Simulation summary

At the AM05 level, trigonal Ga2CaSi2 in P-3m1 shows a mean atomic volume of 20.5 Å^3/atom.

According to HSE06, Sr6Te2S3Se in C2 has a mean atomic volume of 31.4 Å^3/atom.

According to r2SCAN+rVV10, tetragonal AlCoPt2 in P4/mmm has a mean atomic volume of 13.7 Å^3/atom.

At the AM05 level, GaAs shows a mean atomic volume of 23.2 Å^3/atom. Measurements on GaAs (F-43m) find a volume of 22.59 Å³/atom (diffraction).

According to PBEsol, BaSrLu2Se6 in Cm has a mean atomic volume of 29.9 Å^3/atom.

At the rev-vdW-DF2 level, TiW3 in Immm shows a mean atomic volume of 15.8 Å^3/atom.

According to PET-OMat-S (machine-learned potential), IrNiPb4 in P4/mmm has a mean atomic volume of 24.7 Å^3/atom.

According to r2SCAN, tetragonal AlLuSi in I41md has a mean atomic volume of 19.2 Å^3/atom.

At the BEEF-vdW level, CuPt-ordered AlInP2 shows a mean atomic volume of 23.6 Å^3/atom.

At the Stillinger-Weber (force field) level, CdHg4Se4Te in Imm2 shows a mean atomic volume of 29.2 Å^3/atom.

At the PBEsol level, YInO2S in P4mm shows a mean atomic volume of 17.4 Å^3/atom.

At the MS0 level, monoclinic Cu2MgSiS3Se in Cm shows a mean atomic volume of 19.3 Å^3/atom.

At the HSE06 level, HgZn2STe2 in I-4m2 shows a mean atomic volume of 27.6 Å^3/atom.

At the OFR2 level, trigonal Hg2PdY3 in P-3m1 shows a mean atomic volume of 23.4 Å^3/atom.

At the r2SCAN level, tetragonal AgK2SbO4 in I-4 shows a mean atomic volume of 18.2 Å^3/atom.

According to rVV10, orthorhombic Tl2O2FI in Pmm2 has a mean atomic volume of 20.7 Å^3/atom.

At the PBEsol level, tetragonal Al3NAs2 in I-4m2 (uniaxially strained by -0.75% along [110]) shows a mean atomic volume of 17.7 Å^3/atom.

At the r2SCAN+SOC level, Au2InSn2Sb in P-4m2 shows a mean atomic volume of 25.1 Å^3/atom.

According to PET-OMat-S (machine-learned potential), orthorhombic Hg2ZnRb3Cs3Te3 in Imm2 has a mean atomic volume of 44.5 Å^3/atom.

At the GFN1-xTB (tight binding) level, rhombohedral InGa3P3Bi in R3m shows a mean atomic volume of 26.7 Å^3/atom.

According to PET-OMAD-S (machine-learned potential), Cs4Na2PAs in P-6m2 has a mean atomic volume of 37.5 Å^3/atom.

According to rVV10, trigonal PtHfSSe3 in P3m1 (external pressure of 1.5 GPa) has a mean atomic volume of 22.7 Å^3/atom.

At the PBEsol level, tetragonal AlLiI4 in I-4 shows a mean atomic volume of 39.1 Å^3/atom.

At the MACE-MPA-0 (machine-learned potential) level, hexagonal CoIrV in P63/mmc (-0.75% (0001) biaxial strain) shows a mean atomic volume of 12.4 Å^3/atom.